First-principles data

formula, space group, case, functional, remark, result, experimental value
TaPbSe2, P-6m2, -, AM05, -, computed energy band gap 0.00 eV, "band gap 0 eV (a metal, no gap)"
Pt2Si3, P63/mmc, "(0001) surface, 12.1 Å film", GGA-PBE, -, mean nearest-neighbor separation 2.450 Å; film thickness (nucleus to nucleus) 10.12 Å; minimum interatomic distance 2.367 Å, -
Sn2MgO3, Cmme, "sheet, 1 layer", LDA, -, energy of cleavage 0.35 J/m², -
rhombohedral ordered Zr0.5Ti0.5N, "R-3m, rhombohedral", -, GGA-PBEsol, -, electronic DOS in a window of about ±0.4 eV centered on the Fermi energy 0.392 states/eV per atom, -
TaNbW2SSe7, Pm, -, LDA, -, electronic DOS in a window of about ±0.4 eV centered on the Fermi energy 0.358 states/eV per atom, -
cubic Ce7La, "Fm-3m, cubic", -, r2SCAN+SOC, -, electronic DOS in a window of about ±0.4 eV centered on the Fermi energy 2.395 states/eV per atom; ΔH_mix from the Fm-3m end members Ce and La 43.29 meV/atom, -
C15 ZrZn2, Fd-3m, -, r²SCAN, -, electronic DOS in a window of about ±0.4 eV centered on the Fermi energy 0.936 states/eV per atom, -
rhombohedral Al2YLaO6, "R32, rhombohedral", "Si on the Al site (SiAl), 1-in-8 replacement", r²SCAN, -, computed widest gap in the density of states around E_F 4.978 eV; computed highest occupied to lowest unoccupied eigenvalue gap 0.000 eV, -
Pb4S3Se, R-3m, -, LDA, -, average volume per atom 25.1 Å3/atom, -
monoclinic CaBa2B2O6, "C2/m, monoclinic", "(100) slab, thickness t = 12.6 Å", HSE06@PBE, -, computed energy band gap 4.49 eV, -
rhombohedral ordered Hg0.5Zn0.5S, "R3m, rhombohedral", "(11-20) slab, thickness t = 4.0 Å", HSE06@PBE, -, computed energy band gap 2.88 eV, -
trigonal NiCo2Si6, "P-3m1, trigonal", -, LDA, -, electronic DOS in a window of about ±0.2 eV centered on the Fermi energy 0.223 states/eV per atom, -
β-TeO2, "Pbca, orthorhombic", -, PBE+D3(BJ), -, computed E_g^dir 2.075 eV, optical gap 3.7 eV (optical absorption)
TiGeO4, I41/a, "neutral Ge vacancy, 24-atom cell", r²SCAN, -, total magnetic moment per cell 4 μB; maximum local spin moment 0.676 μB, -
tetragonal InScYN3, "I4mm, tetragonal", "(110) slab, thickness t = 4.7 Å", GGA-PBE, -, valence band maximum below the vacuum level 3.55 eV, -
tetragonal InKTe2, "I4/mcm, tetragonal", -, LDA, -, average volume per atom 31.4 Å3/atom, "volume 33.78 Å³/atom (296 K, diffraction)"
rhombohedral BiSbTe3, "R3m, rhombohedral", -, PET-MAD-S 1.6+D3(BJ) (machine-learned potential), -, average volume per atom 33.9 Å3/atom, -
trigonal Te, "P3_121, trigonal", "neutral single vacancy (VTe), 27-atom supercell, elemental reference states", GGA-PBE, doubtful, E_f 0.74 eV, "Te (P3121): vacancy formation energy 0.8 eV (single crystal, approximate, from quenched-in acceptor concentration attributed to vacancies, quenching)"
Ga3Al2As5, Cm, "Zn substituting for Ga (site 2 of 2), 1 in 9", WC, -, computed widest gap in the density of states around E_F 0.729 eV; computed highest occupied to lowest unoccupied eigenvalue gap 0.000 eV, "Al0.40Ga0.60As (alloy, F-43m): band gap 1.92 eV (film, 296 K, band-edge photoluminescence peak energy, composition by AES)"
BiSbSe3, R3m, "sheet, 2 layers", r2SCAN+D3(BJ), doubtful, valence band maximum below the vacuum level 5.53 eV, -
ε-InAu3, -, "(100) slab, thickness t = 9.4 Å", GGA-PBE, -, electronic DOS in a window of about ±0.2 eV centered on the Fermi energy 0.408 states/eV per atom, -
L12 InNi3, -, "(111) slab, thickness t = 8.6 Å", GGA-PBE, -, mean nearest-neighbor separation 2.548 Å; film thickness (nucleus to nucleus) 7.011 Å; minimum interatomic distance 2.513 Å, -
trigonal ordered InSe0.5S0.5, "P3m1, trigonal", "free-standing 2D crystal, 4L", r2SCAN+D3(BJ), doubtful, EA 4.55 eV, -
CrTe, Fm-3m, "(001) surface, 17.2 Å film", GGA-PBE, -, mean nearest-neighbor separation 2.825 Å; film thickness (nucleus to nucleus) 14.45 Å; minimum interatomic distance 2.803 Å, -